First-principles data

DFT-r2SCAN predicts that monoclinic HfTi2TaN4 (P2/m) has a shear modulus μ of 175 GPa, a tensile modulus of 439 GPa, a ν of 0.25, a volumetric mass density of 10.3 g cm⁻³, an incompressibility K of 295 GPa and an AU of 0.41.

DFT-r2SCAN gives tetragonal Y2AgZn7 (P-4m2) a shear modulus μ of 27.8 GPa, a tensile modulus of 75.3 GPa, a ν of 0.35, a volumetric mass density of 6.82 g cm⁻³, an incompressibility K of 85.3 GPa and an AU of 1.2.

DFT-r2SCAN predicts that orthorhombic Cd2OSe (Cmc2_1) has a shear modulus μ of 12.0 GPa, a tensile modulus of 34.1 GPa, a ν of 0.42, a volumetric mass density of 6.53 g cm⁻³, an incompressibility K of 71.3 GPa and an AU of 5.7.

DFT-r2SCAN gives tetragonal V4Fe3Ru (P4/mmm) a shear modulus μ of 84.7 GPa, a tensile modulus of 216 GPa, a ν of 0.27, a volumetric mass density of 7.75 g cm⁻³, an incompressibility K of 158 GPa and an AU of 0.08.

DFT-r2SCAN predicts that In5Sn (C2/m) has a shear modulus μ of 11.5 GPa, a tensile modulus of 31.7 GPa, a ν of 0.37, a volumetric mass density of 7.09 g cm⁻³, an incompressibility K of 41.8 GPa and an AU of 4.3.

DFT-r2SCAN predicts that tetragonal CaNbRh2 (P4/mmm) has a shear modulus μ of 44.1 GPa, a tensile modulus of 117 GPa, a ν of 0.33, a volumetric mass density of 7.65 g cm⁻³, an incompressibility K of 114 GPa and an AU of 0.22.

r²SCAN+U gives β-calcium chromite a shear modulus μ of 115 GPa, a tensile modulus of 288 GPa, a ν of 0.25, a volumetric mass density of 4.82 g cm⁻³, an incompressibility K of 193 GPa and an AU of 0.08. Experiment gives CaCr2O4 (Pnma) a density of 4.87 g/cm³ (β) and a bulk modulus of 183 GPa (295 K, synchrotron X-ray diffraction to 16.2 GPa).

DFT-r2SCAN gives ScNbC2 (R-3m) a shear modulus μ of 175 GPa, a tensile modulus of 421 GPa, a ν of 0.20, a volumetric mass density of 5.71 g cm⁻³, an incompressibility K of 234 GPa and an AU of 0.03.